Simulation summary

r2SCAN gives AuPtF$_{6}$ in P-1 a net magnetization of 0.00 μB per atom.
r2SCAN predicts that osmium trioxide in Fd-3m has a theoretical band gap of 0.00 eV.
PBE predicts that IrCeSr$_{2}$O$_{6}$ in P2$_{1}$/c has a volume per atom of 14.4 Å^3/atom. In the lab, IrCeSr2O6 (P21/c) shows a volume of 14.07 Å³/atom (diffraction).
HSE06 gives CaB$_{2}$C$_{2}$ in I4/mcm a theoretical minimum direct band gap of 1.67 eV, a mass density of 2.70 g cm⁻³ and an E$_{hull}$ (compound itself excluded from the hull) of -61 meV per atom.